First-principles data

We ran PBE on CoSe (Cmcm, orthorhombic) (-2% (001) biaxial strain) and found that its cell volume per atom is 14 Å3/atom. As measured, unstrained CoSe (P63/mmc) has a volume of 15.12 Å³/atom (diffraction).
When Mn3O4 (I41/amd, tetragonal) is calculated with MACE-MPA-0 (machine-learned potential) (remark: not the ground state), the cell volume per atom is 12 Å3/atom. When it is measured, the volume is 11.16 Å³/atom (diffraction).
We ran MACE-MPA-0 (machine-learned potential) on PtNiGeSi (Pmc21, orthorhombic) and found that its cell volume per atom is 14 Å3/atom.
When wurtzite BeO (P63mc, hexagonal) (+0.8% uniaxial strain parallel to [0001]) is calculated with PET-OMAD-S+D3(BJ) (machine-learned potential), the cell volume per atom is 7 Å3/atom. Experiment gives unstrained BeO (P63mc) a volume of 6.90 Å³/atom (diffraction).
When NdZn2Si2 (I4/mmm, tetragonal) (pressure: 2 GPa) is calculated with PBEsol, the cell volume per atom is 17 Å3/atom.
When tetragonal perovskite SrRuO3 (I4/mcm, tetragonal) (+0.75% uniaxial strain parallel to [100]) is calculated with PBEsol, the cell volume per atom is 12 Å3/atom. As measured, unstrained SrRuO3 (Pnma) has a volume of 12.08 Å³/atom (diffraction).
We ran PET-OMat-S (machine-learned potential) on ordered Mg0.375Zn0.25Cd0.375S (Pm, monoclinic) and found that its cell volume per atom is 23 Å3/atom.
We ran revTPSS on ordered Sn0.3Ge0.4Si0.3 (Cm, monoclinic) and found that its cell volume per atom is 26 Å3/atom.
We ran PBEsol+D3 on SeS (P1, triclinic) (P1 ordering, 67% unlike pairs) and found that its cell volume per atom is 22 Å3/atom.
We ran GFN1-xTB (tight binding) on ordered In0.2Ga0.8As (I-4m2, tetragonal) and found that its cell volume per atom is 24 Å3/atom.
We ran GFN1-xTB (tight binding) on InGa2P3 (I-4m2, tetragonal) and found that its cell volume per atom is 23 Å3/atom.
When Ti4CN3 (R-3m) is calculated with GFN1-xTB (tight binding), the cell volume per atom is 9 Å3/atom.